PET-OMat-S (machine-learned potential) run on cuprite (red copper oxide), +1.5% biaxial strain in the (001) plane finished: mean atomic volume = 13.1 A^3/atom [measured: unstrained Cu2O (Pn-3m): volume 12.97 Å³/atom (diffraction)]
AM05 run on fluorite CdF2 (space group Fm-3m), +1.6% biaxial strain in the (001) plane finished: mean atomic volume = 13.6 A^3/atom [measured: unstrained CdF2 (Fm-3m): volume 13.03 Å³/atom (diffraction)]
PET-OMAD-S (machine-learned potential) run on marcasite-type OsP2 (space group Pnnm) finished: mean atomic volume = 14.6 A^3/atom [measured: volume 14.45 Å³/atom (120 K, diffraction)]
DFT (PBEsol) run on rhombohedral K₄HgP₂ (space group R3̄m, rhombohedral) finished: mean atomic volume = 34.9 A^3/atom [measured: volume 35.78 Å³/atom (diffraction)]
WC run on tetragonal ruthenia (space group P4₂/mnm, tetragonal), -1% uniaxial strain along [001] finished: mean atomic volume = 10.4 A^3/atom [measured: unstrained RuO2 (P42/mnm): volume 10.46 Å³/atom (diffraction)]
DFT-LDA run on ilmenite-type magnesium metagermanate finished: mean atomic volume = 9.5 A^3/atom [measured: volume 9.67 Å³/atom (diffraction)]
MEAM (force field) run on L12 PtCu₃, +2.4% uniaxial strain along [001] finished: mean atomic volume = 12.8 A^3/atom
PW91 run on tetragonal InGaN₂ (space group P4̄m2, tetragonal), -1.2% uniaxial strain along [001] finished: mean atomic volume = 13.8 A^3/atom
DFT (PBEsol) run on cubic cadmium monosulfide (space group F4̄3m, cubic) finished: mean atomic volume = 24.8 A^3/atom [measured: volume 24.81 Å³/atom (diffraction)]
DFT (PBEsol) run on 2H-metallic silver, at 1.5 GPa finished: mean atomic volume = 16.5 A^3/atom [measured: Ag (P63/mmc) at ambient pressure: volume 17.81 Å³/atom (diffraction)]
DFT (PBE) run on rock salt hafnium(IV) carbide (space group Fm3̄m, cubic) finished: mean atomic volume = 12.5 A^3/atom
LAK run on zinc-blende GaSb (space group F-43m) finished: mean atomic volume = 30.6 A^3/atom